{"formula": "Ag3Ga2AlSe6", "sg": "I-4, #82", "xc": "HSE12s", "calculated largest Eg near the Fermi energy [eV]": 1.858, "calculated gap between the highest occupied and lowest unoccupied levels [eV]": 1.858}
{"formula": "Bi2S3O12", "sg": "C2/c, #15", "case": "Sb replacing Bi, 1 in 4", "xc": "HSE06", "calculated largest Eg near the Fermi energy [eV]": 5.649, "calculated gap between the highest occupied and lowest unoccupied levels [eV]": 5.649}
{"formula": "ε-In2S3", "case": "Y replacing In, 25% Y", "xc": "RS-DDH", "calculated largest Eg near the Fermi energy [eV]": 2.078, "calculated gap between the highest occupied and lowest unoccupied levels [eV]": 2.078, "expt.": "undoped In2S3 (I41/amd): band gap 2.12 eV (powder, optical characterisation)"}
{"formula": "Sc4InAlN6", "sg": "P2/m, #10", "case": "neutral N monovacancy (site 2 of 4), 24-atom cell", "xc": "HSE06", "calculated largest Eg near the Fermi energy [eV]": 1.054, "calculated gap between the highest occupied and lowest unoccupied levels [eV]": 0.000}
{"formula": "BaSrSe2O8", "sg": "R-3", "case": "N substituting for O (4-fold site), 12.5% N", "xc": "DD-RSH-CAM", "remark": "doubtful", "calculated largest Eg near the Fermi energy [eV]": 5.335}
{"formula": "KS", "sg": "P-62m, #189", "xc": "PBE0@PBE", "calculated largest Eg near the Fermi energy [eV]": 3.401, "calculated gap between the highest occupied and lowest unoccupied levels [eV]": 3.401}
{"formula": "Cd3InGaO6", "sg": "R3m, #160", "case": "N replacing O (site 5 of 6), 4.17% N", "xc": "HSE06", "calculated largest Eg near the Fermi energy [eV]": 1.261, "calculated gap between the highest occupied and lowest unoccupied levels [eV]": 1.261, "cell spin magnetic moment [μ_B]": 1, "maximum site-projected spin moment [μ_B]": 0.662}
{"formula": "GaSb", "case": "Zr replacing Ga, 1 in 16", "xc": "HSE06", "calculated largest Eg near the Fermi energy [eV]": 0.862, "calculated gap between the highest occupied and lowest unoccupied levels [eV]": 0.000, "expt.": "undoped GaSb (ZnS type, F-43m): band gap 0.7 eV (298 K)"}
{"formula": "Y2C3N6", "sg": "C2/m", "case": "As substituting for C (site 2 of 2), 1 in 9", "xc": "mBEEF", "remark": "doubtful", "calculated largest Eg near the Fermi energy [eV]": 1.378}
{"formula": "Al3BP3As", "sg": "Pmm2, #25", "xc": "M06-SX", "calculated largest Eg near the Fermi energy [eV]": 1.406, "calculated gap between the highest occupied and lowest unoccupied levels [eV]": 1.406}
{"formula": "BaB2GeO6", "sg": "R-3, #148", "case": "S replacing O, 1 in 24", "xc": "RS-DDH", "calculated largest Eg near the Fermi energy [eV]": 6.348, "calculated gap between the highest occupied and lowest unoccupied levels [eV]": 6.348}
{"formula": "HfSn2PtS8", "sg": "P3m1, #156", "case": "neutral Sn antisite on the S site (site 7 of 8), 36-atom cell", "xc": "HISS", "calculated largest Eg near the Fermi energy [eV]": 0.536, "calculated gap between the highest occupied and lowest unoccupied levels [eV]": 0.532}